Computed values

crystal, space group, experiment, theory, theoretical band gap [eV]
monoclinic ordered In0.25Ga0.75N, #8, "In0.25Ga0.75N (alloy, wurtzite, P63mc): band gap 2.71 eV (film, spectroscopic ellipsometry)", DFT-HSE06, 2.3